Simulation summary

## Au2Co5FeN2 (space group I4/mmm)
v2-sregTM results
density of states within about 0.2 eV of the Fermi energy: 0.601 states/eV per atom
spin polarization around the Fermi energy: -56.80 %
maximum spin magnetic moment on a single atom: 2.357 μB

## AuCs (space group Pm-3m), pressurized to 8 GPa
PBE0@PBE results
calculated E_gap: 1.11 eV
experiment: AuCs (Pm-3m) at ambient pressure: optical gap = 2.6 eV (optical absorption)

## Ga2ZnCu (space group Cmcm)
LDA results
remark: doubtful: it includes the strain energy of another functional's geometry
enthalpy of formation: -0.01 eV atom⁻¹

## SnGeSSe (space group Pm), +1.5% shear strain between [100] and [001]
HSE06 results
electron effective mass: 0.29 m₀

## ZnCa (space group Pm-3m)
PBEsol results
enthalpy of formation: -0.19 eV atom⁻¹

## C8H6F3NO (space group P-1), at 1.5 GPa
TASK results
calculated E_gap: 4.01 eV

## CH4N2S (space group Pmc21), at 2 GPa
HSE06+D3 results
lattice constant a: 8.195 Å
unit cell dimension b: 5.294 Å
lattice parameter c: 6.989 Å
crystallographic density Dx: 1.667 g/cm3
nearest-neighbor distance averaged over all atoms: 1.137 Å
minimum distance from N to its nearest neighbors: 1.011 Å
experiment: CH4N2S (Pmc21): a = 8.519 Å (123 K, diffraction, on the paper's own axes)

## Mn3Fe5 (space group I4/mmm)
r²SCAN results
shear sound speed (polycrystalline): 3.377 km/s
Debye temperature from elastic constants: 490.9 K

## Pb7Si2C3 (space group Cm)
r²SCAN results
enthalpy of formation: 0.94 eV atom⁻¹

## Ti5In4Al (space group P4/mmm)
MACE-MPA-0 (machine-learned potential) results
lowest zone-center optical phonon frequency (negative if imaginary): 50.76 cm^-1

## GeH3Cl (space group Cmc21), +2% biaxial strain in the (001) plane, other dimensions held
HLE17 results
calculated E_gap: 5.99 eV

## SnCdMg2Se4 (space group Pmm2)
HSE06 results
remark: doubtful: it includes the strain energy of another functional's geometry
enthalpy of formation: -0.90 eV atom⁻¹

## Al3Cu4 (space group C2/m)
EAM (force field) results
bulk modulus B: 148 GPa

## CdZnCaSeO6 (space group R3)
HSE06 results
remark: doubtful: the cells may differ in a second way, such as a distortion that only some of them made, so their differences needn't come from the stated change
calculated E_gap: 3.49 eV

## NbBiO4 (space group I41/a)
CHGNet 0.3.0 (machine-learned potential) results
remark: doubtful: the cell is unstable against strain in DFT
C11: 171.2 GPa
C12: 102.3 GPa
C13: 80.74 GPa
C33: 154.8 GPa
C44: 30.76 GPa

## Co4Ag (space group I4/m)
PBEsol results
density of states within about 0.2 eV of the Fermi energy: 0.965 states/eV per atom
spin polarization around the Fermi energy: -68.03 %
maximum spin magnetic moment on a single atom: 1.643 μB
magnetocrystalline anisotropy per atom (positive favours an easy axis over an easy plane): 0.038 meV atom⁻¹
MAE density (easy axis if positive): 0.528 MJ/m³
orbital magnetic moment of the most magnetic element: 0.081 μB

## LaCoSi2 (space group Cmcm)
PBEsol results
magnetization M: 0.10 μ_B/atom

## GaZn2Y3 (space group P-3m1), (0001) in-plane biaxial strain of +1.6%
r2SCAN+SOC results
calculated E_gap: 0.00 eV

## SnMgNa2Cl6 (space group R3)
PBEsol results
lowest zone-center optical phonon frequency (negative if imaginary): 72.82 cm^-1

## Zr2Y2S7 (space group C2/m)
r²SCAN results
cell volume per atom: 28.6 Å³ per atom

## NbZr2ScC4 (space group P2/m)
MS1 results
density of states within about 0.4 eV of the Fermi energy: 0.162 states/eV per atom

## La2MgN (space group P63/mmc)
PBEsol results
remark: doubtful
density of states within about 0.2 eV of the Fermi energy: 0.851 states/eV per atom

## C2N2O (space group Cmce)
r2SCAN+D3(BJ) results
cell volume per atom: 17.0 Å³ per atom

## ordered W0.5Mo0.5IrCo2 (space group Amm2), (001) in-plane biaxial strain of -0.5%
PBEsol results
calculated E_gap: 0.00 eV